DFT results

Task: estimate the HSE06 result for Ni substituting for Zn in ZnTe (P6422) (1 in 12) (remark: doubtful).
Answer: calculated largest gap near EF 0.549 eV
Experiment gives undoped ZnTe (F-43m) a band gap of 2.28 eV (298 K).

Q: What does r2SCAN give for LuB2C2 (P4/mbm)?
A: The lattice parameter along the a axis is 5.307 Å, the unit cell dimension c is 3.453 Å, the mass density is 7.535 g/cm³, the mean nearest-neighbour distance is 1.736 Å and the average distance between Lu and its 16 nearest neighbours is 2.661 Å.
In experiments on it, a = 5.321, c = 3.447 Å (diffraction).

Q: What does PBEsol give for the MoW3V3(010) surface (P-1) (12.6 Å thick film)?
A: The mean density of states in a window of roughly ±0.2 eV centred on EF is 0.878 states/eV per atom.

Task: estimate the HSE06 result for the point defect Co_Mg in trirutile-type magnesium tantalate (1 in every 4 substituted).
Answer: substitution energy E_sub 2.65 eV

Task: estimate the HSE12 result for a (11-20) film of HfN (about 8 Å thick, with Zr for the outermost Hf).
Answer: calculated electronic band gap 0.00 eV

Task: estimate the HSE06 result for the Pb4Se3Te(001) surface (P21/m) (10.1 Å thick film).
Answer: specific surface energy 0.30 J/m2

Task: estimate the HSE06 result for the neutral point defect Pd_Pt in Cu3Pd4Pt (Pmma) (pure-element reservoirs, 32-atom supercell) (remark: doubtful: it includes the strain energy of another functional's geometry).
Answer: formation energy E_f 0.06 eV

Q: What does PBEsol give for the neutral point defect Ba_i in AlPd6Ba2B (C2/m) (pure-element reservoirs, 30-atom supercell)?
A: The formation energy E_f is 1.85 eV.

Q: What does TASK give for the point defect Si_P in Mg2BaP2 (I4/mmm) (1 in every 18 substituted)?
A: The net μ_spin per cell is 0.969 Bohr magnetons and the maximum spin magnetic moment on a single atom is 0.187 Bohr magnetons.

Task: estimate the vdW-DF3-opt2 result for Al4ZnAs4Se (R3m).
Answer: directionally averaged hole effective mass (harmonic mean) 0.277 m_0

Q: What does MACE-MPA-0 (machine-learned potential) give for Sn7LiRh4 (C2/m) (near configuration)?
A: The pair interaction energy (negative = attractive) is 0.181 eV.

Q: What does PBEsol give for the neutral point defect Au_S (3-fold site) in AuV2S4 (Imm2) (pure-element reservoirs, 35-atom supercell)?
A: The formation energy E_f is 2.21 eV.

Q: What does LDA give for As substituting for S (site 1 of 6) in CdZn7S6Se2 (Cm) (1 in 12) (remark: doubtful)?
A: The net μ_spin per cell is 0.333 Bohr magnetons and the maximum spin magnetic moment on a single atom is 0.147 Bohr magnetons.

Q: What does MACE-MPA-0 (machine-learned potential) give for the neutral point defect V_N (site 2 of 8) in In2Zn3Ge3N8 (Pm) (pure-element reservoirs, 32-atom supercell)?
A: The formation energy E_f is 2.15 eV.

Q: What does HSE06 give for Cu2AgInCo (Cmcm)?
A: The mean density of states in a window of roughly ±0.4 eV centred on EF is 0.282 states/eV per atom, the spin polarization near the Fermi level is -14.30 % and the maximum spin magnetic moment on a single atom is 1.907 Bohr magnetons.

Task: estimate the HSE06 result for the neutral point defect Sn_In (10-fold site) in SnIn5Sr3Ba2 (P-6m2) (simulation box of 33 atoms).
Answer: mean density of states in a window of roughly ±0.4 eV centred on EF 0.306 states/eV per atom

Q: What does HSE06 give for the WV4(10-11) surface (R-3m) (10.6 Å thick film) (remark: doubtful: it includes the strain energy of another functional's geometry)?
A: The specific surface energy is 2.90 J/m2.

Q: What does r2SCAN give for the tetragonal cerium dicarbide(110) surface (13.1 Å thick film) (remark: doubtful: the average over energy may be far from the value at the Fermi level itself, and can even change the other way)?
A: The mean density of states in a window of roughly ±0.2 eV centred on EF is 1.753 states/eV per atom.

Q: What does r2SCAN give for Cd substituting for In (6-fold site) in Pd2In3 (P-3m1) (1 in 18)?
A: The mean density of states in a window of roughly ±0.4 eV centred on EF is 0.268 states/eV per atom.

Q: What does rev-vdW-DF2 give for Al substituting for Mg in MgNiP (P4/nmm) (1 in 16)?
A: The mean density of states in a window of roughly ±0.4 eV centred on EF is 0.521 states/eV per atom.

Task: estimate the r2SCAN result for the neutral point defect Li_i in Zn5CdS6 (R3) (simulation box of 24 atoms).
Answer: maximum change in position of a host atom 0.214 Å

Q: What does vdW-DF2 give for the (11-20) surface of Ti4InSiC2 (P-6m2) (4.6 Å film)?
A: The workfunction is 3.99 eV.

Q: What does r2SCAN give for the neutral point defect V_Ge in La2MgGe2 (P4/mbm) (pure-element reservoirs, 30-atom supercell)?
A: The formation energy E_f is 2.49 eV.

Q: What does DD-RSH-CAM give for a neutral Cl vacancy (1-fold site) in MnGe2Cl6 (C2/m) (27-atom cell)?
A: The calculated largest gap near EF is 4.099 eV, the net μ_spin per cell is 14 Bohr magnetons and the maximum spin magnetic moment on a single atom is 4.669 Bohr magnetons.